First-principles data

- NbCr5 (Cmmm): r2SCAN mean atomic volume 12 Å^3/atom
- pyrite-type TiO2 (#205): r2SCAN average electron effective mass 0.82 mₑ; vs experimental value: TiO2 (anatase, I41/amd): electron mass = 1 m_e (smallest effective mass, slightly oxygen-deficient)
- Mn4Si7 (P-4c2), +1.6% uniaxial strain along [001]: PBEsol (remark: without LO-TO splitting) ω_max(Γ) 537 1/cm
- MgO (#225): LDA GH 137.2 GPa, Hill-averaged Young's modulus 320.6 GPa, elastic modulus C11 318.4 GPa, elastic modulus C12 82.37 GPa, elastic modulus C44 151.7 GPa; vs experimental value: shear modulus = 130.3 GPa (periclase, 298 K), Young's modulus = 305 GPa (polycrystal, fully dense), C11 = 289.2 GPa (rock-salt, single crystal, 293 K), C12 = 93 GPa (periclase, single crystal, 298 K), C44 = 155 GPa (rocksalt (cubic periclase), single crystal, 300 K, Brillouin light scattering)
- HfCu2Cs2Se4 (#21): PBEsol (remark: doubtful) directionally averaged hole effective mass (harmonic mean) 1.552 mₑ
- Al6Ag2CoRu (#156), -2.4% (10-10) biaxial strain: r2SCAN+rVV10+SOC electronic density of states near the Fermi level (within about 0.2 eV) 0.337 states/eV per atom, strain energy per atom 15.17 meV atom⁻¹, mean biaxial stress (tension positive) -6.580 GPa
- MgCu2SiSSe3 (Cm), +1.6% biaxial strain in the (001) plane: LDA calculated energy band gap 0.8 eV
- Co5Ni2Ge4 (P3m1): r2SCAN total magnetic moment per atom 0.6 μB per atom
- ZnRu2Mn (#225): PBEsol (remark: not the ground state; without LO-TO splitting) ω_max(Γ) 243 1/cm
- Ge3SeTe2 (#156): LDA mean atomic volume 24 Å^3/atom
- Ir2RuZr (#123): PBEsol (remark: without LO-TO splitting) ω_max(Γ) 225 1/cm
- Cu2HgTiSe2Te2 (C2): r2SCAN avg. NN distance at the Ti site (4 neighbors) 2.531 angstrom